Calculated properties

| compound | space group | case | measured | theory | remark | result |
|---|---|---|---|---|---|---|
| delafossite InAgO₂ | - | - | a = 3.277, c = 18.878 Å (diffraction) | RPBE | - | lattice constant a 3.378 Å; lattice constant c 19.288 Å |
| orthorhombic GaDy₄SbS₉ | Aea2, No. 41 | - | volume = 21.73 Å³/atom (293 K, diffraction) | PBE+D3 | - | volume 21.2 Å³ per atom |
| SbTeI | C2/m | - | SbTeI (phase not stated): optical gap = 1.25 eV (along c, E parallel to c) | r²SCAN+D3 | - | calculated band gap 0.94 eV |
| tetragonal ThOSe | P4/nmm, No. 129 | - | volume = 19.10 Å³/atom (diffraction) | BEEF-vdW | - | volume 19.6 Å³ per atom |
| BiMn2O5 | Pbam | - | bulk modulus = 138 GPa (synchrotron powder XRD in diamond anvil cell) | BEEF-vdW, Reuss's bound, as under hydrostatic pressure | - | bulk modulus 116 GPa |
| orthorhombic CsSCN | Pnma, No. 62 | - | - | MS2 | - | elastic constant C33 25.6 GPa; elastic constant C44 1.5 GPa; elastic constant C66 2.6 GPa |
| MoSi2-type Al₂Os | - | - | - | DFT (PBEsol) | - | formation energy -0.54 eV per atom |
| trigonal Mg₂EuSb₂ | P3̄m1, No. 164 | - | - | r²SCAN+rVV10 | - | cohesive energy 3.23 eV per atom |
| rock-salt LiBr | Fm-3m | - | formation enthalpy = -83.9 kcal/mol (NaCl type, 298 K) | DFT (LDA) | - | formation energy -1.60 eV per atom |
| monoclinic Ni₃Ta | - | - | - | MACE-MPA-0 (a learned potential that was trained on PBE), at its own relaxed structure and not DFT's | - | formation energy -0.36 eV per atom |
| monoclinic BiCsGeS₄ | P2₁/c, No. 14 | based on the r²SCAN-rVV10 crystal structure | - | GLLB-SC | - | calculated least direct gap 3.42 eV |
| orthorhombic Li₂GeO₃ | Cmc2₁, No. 36 | - | - | vdW-DF3-opt2 | - | formation energy -2.12 eV per atom |
| Ba6Al4(B6O13)(B6O14)(BO3)2 | P-1 | - | - | BLYP | - | lattice constant a 7.170 Å; lattice constant b 14.253 Å; lattice constant c 15.006 Å; cell angle α 87.02 degrees; cell angle β 88.86 degrees; cell angle γ 84.19 degrees |
| chalcopyrite GaAgS₂ | - | - | band gap = 2.63 eV (chalcopyrite, direct) | OFR2 | - | calculated least direct gap 1.14 eV |
| cubic Sc₂CdS₄ | Fd3̄m, No. 227 | - | - | r²SCAN+D3 | - | formation energy -1.84 eV per atom |
| hexagonal Bi₅Ti₃Cs | P6/mmm, No. 191 | - | - | BLYP | - | bulk modulus 18 GPa |
| hcp Gd | - | - | volume = 33.10 Å³/atom (diffraction) | r²SCAN+rVV10 | - | volume 33.2 Å³ per atom |
| orthorhombic FeBiBa₂S₅ | Pnma, No. 62 | - | volume = 26.52 Å³/atom (293 K, diffraction) | hybrid DFT (HSE06) | - | volume 27.3 Å³ per atom |
| alpha-NbO₂ | I4₁/a, No. 88 | - | volume = 11.68 Å³/atom (diffraction) | revPBE+D3 | - | volume 11.7 Å³ per atom |
| DyFeO3 | Pnma | on the r2SCAN+rVV10 structure | - | hybrid DFT (HSE06) | on the structure from r²SCAN+rVV10 | electronic permittivity 4.99 |
| NaCl-type SmTe | - | explicit 4f valence electrons | - | RPBE | - | elastic constant C33 80.0 GPa; elastic constant C44 14.8 GPa; elastic constant C66 14.8 GPa |
| ErSi | Cmcm | - | a = 4.19, b = 10.35, c = 3.78 Å (diffraction, on the paper's own axes) | revPBE | - | lattice constant a 4.256 Å; lattice constant b 10.499 Å; lattice constant c 3.823 Å |
| orthorhombic ZnErCsTe₃ | Cmcm, No. 63 | - | volume = 35.01 Å³/atom (153 K, diffraction) | r²SCANh | - | volume 36.3 Å³ per atom |
| USi2 | I41/amd | - | - | DFT (PBE) | - | spin moment of U 1.62 μB |